First-principles data

LaTiClF6 (P2_1/m) / DFT-r2SCAN / shear modulus 30 GPa / Young modulus 78 GPa
MnFeAl2 (I4/mmm) / DFT-r2SCAN / largest atomic magnetic moment 3.24 μB / μ_0M_s 0.00 T / magnitude of the spin polarisation of the Fermi-level density of states 0.00 % / energetic preference for ferromagnetism over the lowest-lying alternative ordering -30.3 meV per magnetic atom [experiment: MnFeAl2 (alloy, Pm-3m): saturation moment per atom = 0.44 μB (2 K, SQUID)]
Pd3Te(001) surface (I4/mmm) / RPBE / RPBE ΔE_ads(*H) 0.14 eV
Mg2PdAu5Zn2Al2(01-13) surface (P-3m1) / DFT-r2SCAN (remark: perhaps lowered by a distortion) / γ_surf 0.89 J/m^2
CdGa4S7 (C2) / DFT-r2SCAN / mean atomic volume 22.3 Å³ per atom
CaMg2MoO6 (R3) / DD-r2SCANH with spin-orbit coupling / smallest vertical gap relative to the band gap E_g, both from DD-r2SCANH 0.00 eV
GeSi7C8 (F-43m) / r2SCAN+rVV10 / shear modulus 197 GPa / Young modulus 457 GPa
LiMg2BeGa3Te8 (P-4) / DFT-HSE06 / calculated energy band gap 2.34 eV
Cs2Cu2MgI6 (P21/m), (111) surface / r2SCAN+rVV10 / γ_surf 0.23 J/m^2
Ni2In2O7 (Fd-3m) / B3LYP / mean atomic volume 10.2 Å³ per atom
Ba5Pa4O15 (P-3c1), compare: mixture / LDA against the same mixture relaxed again / LDA decomposition energy (compound minus competing-phase mixture) 30 meV atom⁻¹
Th8N (Fm-3m), no spin / DFT-r2SCAN / formation energy per atom -0.32 eV/atom
K8Ba7Nb8PoS32 (P1) / DFT-r2SCAN / mean atomic volume 29.9 Å³ per atom
CsIn3Ga2O8(0001) surface (R-3m) / DFT-r2SCAN / ionization potential (IP) 1.71 eV
Sr3Cd2As2Se2 (R-3m) / r2SCANh / mean atomic volume 28.0 Å³ per atom
ScZr3C3Br2 (P2/m) / DFT-PBEsol / formation energy per atom -1.18 eV/atom
Zr3C2Cl2 (R-3m) / DFT-r2SCAN / magnetization M 0.00 μ_B/atom
Mg3In28CrN32(10-10) surface (P3m1), non-spin-polarized / DFT-r2SCAN / γ_surf 1.33 J/m^2
TiGeO4 (Cmcm) / DFT-r2SCAN / mean atomic volume 11.6 Å³ per atom
Co2Ge3Te (P21/c) / DFT-r2SCAN / largest atomic magnetic moment 0.88 μB / μ_0M_s 0.11 T / magnitude of the spin polarisation of the Fermi-level density of states 46 % / energetic preference for ferromagnetism over the lowest-lying alternative ordering 7 meV per magnetic atom
Ti8Ru13Ge7 (P1) / DFT-r2SCAN / mass density 9.41 g cm⁻³ / crystal binding energy relative to isolated atoms 5.95 eV/atom / total density of states (TDOS) at E_F 0.178 per eV per atom
LaCo2P4(110) surface (I4/mmm), non-spin-polarized / DFT-PBEsol / work function Φ 3.37 eV
Pb3Bi24ThTe24S4 (R3m) / DFT-r2SCAN / magnetization M 0.00 μ_B/atom
PbMn8Si15O40 (P-1) / r2SCAN+U / mass density 4.42 g cm⁻³
Re3TcC2 (P-3m1) / DFT-r2SCAN / E_surf for the lowest-energy termination of the most easily formed face in the C-rich limit 3.73 J/m^2
LiRh4In5 (C2/m), (010) surface / RPBE / RPBE ΔE_ads(*H) -0.22 eV
KTiW3Si8N16 (P6_3/mmc) / DFT-r2SCAN / calculated energy band gap 0.00 eV
Mg3AsN (P6_3/mmc) / DFT-r2SCAN / shear modulus 57 GPa / Young modulus 139 GPa
K3GdBr6 (P2_1/c) / DFT-r2SCAN / calculated energy band gap 3.61 eV
Zr3Al2Si (C2/c) / DFT-r2SCAN / shear modulus 72 GPa / Young modulus 180 GPa
InGa3As4(310) surface (P-43m) / r2SCAN+rVV10 / γ_surf 0.93 J/m^2
In2TeO6 (P321) / r2SCAN+rVV10 / mass density 6.82 g cm⁻³ / crystal binding energy relative to isolated atoms 4.42 eV/atom